Calculated properties

PBEsol on HSE06 bands + SOC predicts that MgZn3Se4 (P-43m) has a μn (directional avg., T = 300 K) of 568.2 cm²/Vs and a μh (300 K, directional average) of 46.37 cm²/Vs. PBEsol on HSE06 bands + SOC gives Ga₂BP₃ (P3m1, #156) a μn (directional avg., T = 300 K) of 168.6 cm²/Vs, an electron mobility perpendicular to the c axis at 300 K of 181.2 cm²/Vs, an electron mobility μe in the c direction at 300 K of 143.5 cm²/Vs, a μe along the stress axis at 300 K of 143.5 cm²/Vs, an electron mobility μe at 300 K averaged over directions normal to the stress axis of 181.2 cm²/Vs and a μh (300 K, directional average) of 474.4 cm²/Vs. PBEsol on HSE06 bands + SOC predicts that B4P2AsSb (Amm2) (at 10 GPa) (remark: doubtful) has a μn (directional avg., T = 300 K) of 800.6 cm²/Vs and a μh (300 K, directional average) of 2485 cm²/Vs. PBEsol on HSE06 bands + SOC gives GeSi₂ (P3m1, #156) (+1.2% strain applied along the [0001] axis) (remark: doubtful) a μn (directional avg., T = 300 K) of 1019 cm²/Vs, a μe along the stress axis at 300 K of 1128 cm²/Vs, an electron mobility μe at 300 K averaged over directions normal to the stress axis of 964.4 cm²/Vs, a μh (300 K, directional average) of 2219 cm²/Vs and an average μh normal to the stress axis at 300 K of 2955 cm²/Vs. PBEsol on HSE06 bands + SOC gives AuScO₂ (R3̄m, #166) (ε_biax = +1% in the (0001) plane) a μn (directional avg., T = 300 K) of 128.8 cm²/Vs, a mean electron mobility in the plane of strain at 300 K of 158.6 cm²/Vs, an electron mobility μ⊥ (perpendicular to the strained plane, T = 300 K) of 69.17 cm²/Vs, a μh (300 K, directional average) of 71.26 cm²/Vs, an average hole mobility in the strained plane at 300 K of 91.62 cm²/Vs and an out-of-plane hole mobility at 300 K (normal to the strain plane) of 30.55 cm²/Vs. PBEsol on HSE06 bands + SOC predicts that SnGeO4 (I-4m2) (-2.4% biaxial strain in the (001) plane) has a μn (directional avg., T = 300 K) of 291.1 cm²/Vs, a mean electron mobility in the plane of strain at 300 K of 279.6 cm²/Vs and an electron mobility μ⊥ (perpendicular to the strained plane, T = 300 K) of 313.9 cm²/Vs. Experimentally, unstrained InP (F-43m) has an electron mobility of 5400 cm²/(V s) (300 K, handbook's upper value for pure samples) and a hole mobility of 150 cm²/(V s) (low-field). PBEsol on HSE06 bands + SOC predicts that zinc blende InP (+1.2% [110]/[001] shear strain) has a μn (directional avg., T = 300 K) of 4051 cm²/Vs and a μh (300 K, directional average) of 210.0 cm²/Vs. PBEsol on HSE06 bands + SOC predicts that Zn₂SiO₄ (I4̄2m, #121) (-0.5% strain applied along the [001] axis) has a μn (directional avg., T = 300 K) of 91.01 cm²/Vs, a μe along the stress axis at 300 K of 91.88 cm²/Vs and an electron mobility μe at 300 K averaged over directions normal to the stress axis of 90.58 cm²/Vs.